First-principles data

Cs2La2SnPbF12 (space group P3)
functional: B3LYP
calculated band gap: 5.92 eV

CaCu6Al6 intermetallic (space group C2/m), neutral Al vacancy (site 2 of 3), 26-atom cell
functional: HSE06
D(E) averaged from about 0.4 eV below to about 0.4 eV above EF: 0.282 states/eV per atom

Sc4PdAg3 intermetallic (space group P4/mmm), (110) facet, 11.8 Å film
functional: HSE03
calculated band gap: 0.00 eV

nickel vanadium oxide NiVO4 (space group C2/c), (110) facet, 4.5 Å film
functional: HSE06
electron affinity: 6.55 eV

magnesium cadmium zinc oxide MgCd3Zn2O6 (space group Pm), neutral Cd vacancy (site 3 of 3), 24-atom cell
functional: LDA
total spin magnetic moment of the cell: 1.965 μ_B
largest on-site spin moment: 0.457 μ_B

AgZnPS4 (space group I-4), Ge substituting for P, 1 in 5
functional: PBEsol+D3(BJ)
remark: doubtful: it includes the strain energy of another functional's geometry
substitutional energy: 0.55 eV

scheelite-type barium molybdate(VI) (space group I41/a)
functional: r²SCAN
unit-cell edge length a: 5.616 angstrom
c-axis length: 12.75 angstrom
experimental value: a = 5.56 Å (powder XRD)

scandium indium gallium nitride Sc2InGaN4 (space group Pmmm), As at the N position (next to 2 Ga and 4 Sc), 1 in 16
functional: PET-OMat-S (machine-learned potential)
substitutional energy: 4.00 eV

RbCoCl3 (rubidium cobalt trichloride) (space group P63/mmc), Cu at the Co position, 1 in 6
functional: PBEsol
D(E) averaged from about 0.4 eV below to about 0.4 eV above EF: 0.647 states/eV per atom
spin polarization near the Fermi level: -72.68 %
total spin magnetic moment of the cell: 16 μ_B
largest on-site spin moment: 2.499 μ_B

silver bismuth telluride Ag3BiTe4 (space group C2/m), Sb at the Te position (next to 4 Ag and 2 Bi), 1 in 12
functional: PBEsol
D(E) averaged from about 0.4 eV below to about 0.4 eV above EF: 0.430 states/eV per atom

CoAg3Al3 intermetallic (space group R3m)
functional: PBEsol
remark: without LO-TO splitting
highest optical phonon frequency at Γ: 331 cm^-1

Mg5Sc4 (space group I4/mmm)
functional: HSE06
calculated band gap: 0.00 eV

Fe2Co3Ir7 intermetallic (space group Cmmm)
functional: HSE06
magnetic moment per atom: 1.22 μ_B/atom

PtAuCuIn (space group I-4m2), (100) surface, 4.0 Å film
functional: r2SCAN+SOC
remark: doubtful
D(E) averaged from about 0.2 eV below to about 0.2 eV above EF: 0.363 states/eV per atom

V2NbMoTe8 (space group Pmm2), neutral V interstitial, 24-atom cell, from the pure elements
functional: MACE-MPA-0 (machine-learned potential)
remark: doubtful: it includes the strain energy of another functional's geometry
E_form: 0.03 eV

Y2Pd6B (space group Fm-3m), neutral Pd-on-Y antisite, 36-atom cell, from the pure elements
functional: r2SCAN+SOC
E_form: 2.21 eV